crystal & space group & case & theory & remark & result & experiment \\
\hline
ScTeI & - & Sb substituting for Te in a sheet, 25% Sb & PBE & doubtful & work function 5.45 eV & - \\
SiSn & Pmma & (001) surface, 12.1 Å film, hydrogen-capped & PBE & - & computed lowest direct bandgap 0.349 eV & - \\
hafnium(IV) oxide (HfO₂) & P4₂/nmc & (1 0 0) surface, 10.8 Å thick film & PBEsol & doubtful: the cells may differ in a second way, such as a distortion that only some of them made, so their differences needn't come from the stated change & EA 2.03 eV & HfO2 (phase not stated): electron affinity = 2.5 eV \\
ordered Ge₀.₅Si₂.₅N₄ & Pm & - & MACE-MPA-0 (machine-learned potential) & - & volume per atom 10.9 Å3/atom & - \\
ordered Sc₀.₅Al₀.₅N & R3̄m & gallium substitutional on aluminum (Ga(Al)), 1 out of 7 & HSE06 & - & computed largest spacing between adjacent energy levels near the Fermi level 2.044 eV; computed E_gap (HOMO-LUMO) 2.044 eV & - \\
SSeW & P3m1 & neutral missing tungsten atom (v(W)) (site 1 of 4), 36-site supercell & LDA & doubtful & total spin magnetic moment of the cell 0.270 μ_B; maximum local spin moment 0.058 μ_B & - \\
In2Ga2SSe3 & P3m1 & - & LDA & doubtful: it includes the strain energy of another functional's geometry & formation energy -0.51 eV/atom & - \\
ordered Sc₀.₇₅In₀.₂₅N & C2/m & neutral missing scandium atom (v(Sc)) (site 1 of 4), 32-atom cell, chemical potentials of the pure elements & r2SCAN+D3(BJ)-ATM & doubtful: it includes the strain energy of another functional's geometry & formation enthalpy 10.07 eV & - \\
PtTe & R3̄m & biaxially strained by -1% in the (0001) plane & PBEsol & - & DOS within ~0.4 eV of E_F 0.476 states/eV per atom & - \\
MnOSZn (112̄0) surface & P3m1 & 7.3 Å thick film & PBE & - & surface energy 0.35 J/m2 & - \\
CGa₂S & R3m & - & PET-MAD-S 1.6 (machine-learned potential) & - & formation energy -0.19 eV/atom & - \\
aluminum trihydride (AlH₃) & R3̄c & (112̄0) surface, 4.5 Å thick film & PBE+D3 & - & ionization potential 6.40 eV & - \\
calcium magnesium silicide (CaMgSi) & Pnma & yttrium substitutional on calcium (Y(Ca)), 1 out of 8 & PBEsol & doubtful & ΔE_sub -0.21 eV & - \\
ordered AlP₀.₅As₀.₅ (112̄0) surface & R3m & 5.9 Å thick film & revPBE & - & ionization potential 5.37 eV & - \\
AlGa₂N₃ & Fmm2 & two-dimensional crystal, 2L & PBEsol0 & - & computed lowest direct bandgap 4.138 eV & AlGa2N3 (alloy, P63mc): band gap = 4.09 eV (film, photoluminescence peak) \\
La2GaAlO6 & R-3 & - & LDA & doubtful & orientationally averaged effective hole mass (harmonic average) 1.224 m_e & - \\
C₆HfNb₃Ti₂ (1 0 0) surface & C2/m & 19.9 Å thick film & PBEsol & - & surface energy 1.82 J/m2 & - \\
rutile-type tungsten(IV) oxide & - & - & LDA & - & lattice parameter a 4.932 Å; c lattice constant 2.660 Å; theoretical density 11.08 g/cm^3; avg. NN distance r_NN 1.955 Å; separation of the closest pair of atoms 1.955 Å & WO2 (δ, P21/c): density = 10.82 g/cm³ (theoretical (X-ray) density) \\
Ag₂CoCu & C2/m & - & PBEsol & - & volume per atom 14.0 Å3/atom & - \\
thallium monochloride (TlCl) & Fm3̄m & (0 0 1) surface, 13.1 Å thick film & PBEsol & doubtful: it includes the strain energy of another functional's geometry & surface energy 0.08 J/m2 & - \\
wurtzite GaAs & P63mc & (10-10) surface, 10.5 Å film & PBE0@PBE & - & computed lowest direct bandgap 2.189 eV & bulk GaAs (F-43m): band gap = 1.5 eV (0 K) \\
As₃GaIn₂ (112̄0) surface & P3m1 & 6.3 Å thick film & PBEsol & - & ionization potential 4.97 eV & - \\
rocksalt zinc monoxide & - & neutral missing oxygen atom (v(O)), 32-site supercell & HSE06@PBE & - & computed largest spacing between adjacent energy levels near the Fermi level 2.182 eV; computed E_gap (HOMO-LUMO) 2.182 eV & undoped ZnO (hexagonal, P63mc): band gap = 3.3 eV \\
titanium trisulphide (TiS₃) & P2₁/m & two-dimensional crystal, 1 layer thick & optB88-vdW & - & EA 5.31 eV & - \\